crystal & space group & case & theory & remark & result & lab value \\
\hline
SnPt2SSe5 & - & sheet, +0.5% uniaxial strain in its plane, at right angles to a shortest lattice vector & DFT-PBE & doubtful & ionization energy 5.6 eV & - \\
B4N3P & Pmm2, #25 & +3.6% uniaxial strain along [010] & PBE+D3(BJ) & - & density of states within about 0.2 eV of the Fermi level 0.015 states/eV per atom & - \\
B2 LaZn & - & - & DFT-r2SCAN & - & volume 26 Å³ per atom & volume = 26.37 Å³/atom (diffraction) \\
Ir4SiPd & P-6m2 & - & DFT-PBE & - & formation energy 0.1 eV per atom & - \\
B2 TiRu & Pm-3m & - & PET-OMat-S (machine-learned potential) & - & formation energy -0.7 eV per atom & formation enthalpy = -154 kJ/mol (calorimetry) \\
Li4CaCdSi2 & R-3m, #166 & - & SevenNet-0 (machine-learned potential) & without LO-TO splitting & highest zone-center phonon 379 cm⁻¹ & - \\
ordered RuSn0.5Si0.5 & P-6m2, #187 & - & DFT-PBE & - & density of states within about 0.4 eV of the Fermi level 1.112 states/eV per atom & - \\
ordered InP0.5As0.5 & P3m1, #156 & - & DFT-PBEsol & doubtful: the k-mesh, or the interpolation on it, may be too coarse & longitudinal speed of sound in a polycrystal 4.152 km/s; transverse speed of sound in a polycrystal 2.165 km/s; elastic Debye temperature 241.1 K & - \\
anatase TiO2 & I41/amd & +2% biaxial strain in the (001) plane & DFT-PBEsol & - & lowest optical phonon at the zone centre (negative if imaginary) 88.42 cm⁻¹ & - \\
ordered Ta1.5Nb0.5O5 & Pmm2, #25 & - & DFT-PBE & - & formation energy -2.7 eV per atom & - \\
SrReO3 & P63mc & - & PW91 & doubtful: it includes the strain energy of another functional's geometry & formation energy -1.9 eV per atom & - \\
ZrWSe2Te2 & P3m1 & - & DFT-r2SCAN & doubtful & density of states within about 0.4 eV of the Fermi level 0.475 states/eV per atom & - \\
HgZnSeTe & R3m, #160 & - & DFT-PBEsol & - & formation energy -0.3 eV per atom & - \\
Rb3CrF6 & Fm-3m, #225 & - & PBE+U & - & lattice constant a 9.214 Å & a = 9.03 Å (cubic high-temperature form) \\
InBNP & P3m1, #156 & - & rev-vdW-DF2 & - & volume 14 Å³ per atom & - \\
O3-sodium cobalt oxide & - & at 5 GPa & SCAN & - & electron effective mass 1.21 electron masses & - \\
LiAgH2 & Pmn2_1, #31 & - & DFT (LDA) & - & formation energy -0.3 eV per atom & - \\
Sr2PbHfO6 & P4/mmm, #123 & - & DFT-PBEsol & doubtful & mean distance to the nearest neighbour 2.230 Å & - \\
W2Mo2Te5SSe2 & Cm, #8 & +1.2% biaxial strain in the (100) plane & r2SCAN+rVV10 & - & hole mass (harmonic mean over directions) 1.135 m_e; energy relative to the unstrained cell 3.766 meV/atom; mean in-plane stress, positive in tension 2.117 GPa & - \\
TaVO4 & Cmmm, #65 & - & CHGNet 0.3.0 (machine-learned potential) & - & volume 12 Å³ per atom & - \\
Pb2CuIn & P4/mmm, #123 & on the lattice of Pt2CuIn & MACE-MPA-0 (machine-learned potential) & - & shear modulus (Hill average) 45.42 GPa; Young's modulus (Hill average) 130.5 GPa; elastic constant C11 390.6 GPa; elastic constant C12 378.8 GPa; elastic constant C13 314.0 GPa; elastic constant C33 346.1 GPa & - \\
GdRhAl & Pnma, #62 & - & PBE+U & - & magnetic moment 2.4 μB per atom & - \\
SrMgS2 & P4/mmm, #123 & - & GW (G0W0 from LDA) & - & calculated band gap 2.9 eV & - \\
Fe5Co2Pt2Ni & P4/mmm, #123 & -2% uniaxial strain along [110] & DFT-PBEsol & - & lattice constant a 2.644 Å; lattice constant c 16.98 Å; density 11.84 g/cm³; mean distance to the nearest neighbour 2.466 Å; shortest distance from Ni to its first shell of neighbours 2.468 Å; longest distance from Ni to its first shell of neighbours 2.644 Å & - \\